Simulation summary

We ran HSE on La₂CuZn (space group Pmm2) and found that its density of states within about 0.2 eV of the Fermi level is 0.551 states/eV per atom and its mean Fermi velocity is 4.360 10⁵ m/s. We ran SOGGA11 on ordered Sc₀.₅In₀.₅N (space group P4/nmm) (remark: doubtful) and found that its static dielectric constant is 33.0. As measured, NbAs (I41md) has a resistivity of 281 μΩ cm (polycrystal, 300 K, four-probe). We ran GGA-PBEsol on NbAs (niobium monoarsenide) (space group P6̄m2) (remark: doubtful) and found that its phonon-limited resistivity at 300 K is 22.0 μΩ cm. We ran r2SCAN+D3(BJ) on HfSSe (space group P3m1) (-3% biaxial strain in the (0001) plane) and found that its energy relative to the unstrained cell is 23.83 meV/atom and its mean in-plane stress, positive in tension is -5.554 GPa. We ran r²SCAN on BaTaP₂ (space group R3̄m) and found that its density is 7.045 g/cm³, its mean distance to the nearest neighbour is 2.718 Å, its lattice constant a is 3.790 Å, its lattice constant c is 21.61 Å and its mean distance from the Ta site to its 6 nearest neighbours is 2.583 Å. When RbCu₃SSe (space group P3m1) is calculated with rSCAN, the volume is 25.8 Å³/atom. When TiMo2CN2 (space group I4mm) is calculated with HSE03, the density of states within about 0.2 eV of the Fermi level is 0.269 states/eV per atom. We ran LDA on ordered Mg₀.₄Zn₀.₆S (space group Imm2) (remark: doubtful: it includes the strain energy of another functional's geometry) and found that its formation energy is -1.12 eV/atom. We ran MS-B86bl on HgRhNiIn (space group F-43m) and found that its density of states within about 0.2 eV of the Fermi level is 0.639 states/eV per atom and its mean Fermi velocity is 4.426 10⁵ m/s. When Na2Cu2ZrSe4 (space group C2/m) (on the lattice of Na2Cu2ZrS4) is calculated with HSE, the lowest optical phonon at the zone centre (negative if imaginary) is 64.48 cm⁻¹. When MgMnSn (space group P4/nmm) is calculated with LDA, the net magnetic moment is 1.02 μB/atom. We ran LDA on ThNBr (thorium nitride bromide) (space group P4/nmm) ((001) in-plane biaxial strain of -1.5%, no out-of-plane cell relaxation) (remark: doubtful: it relaxed to a cell whose proportions differ from the given one's by over 8%) and found that its calculated band gap is 2.04 eV.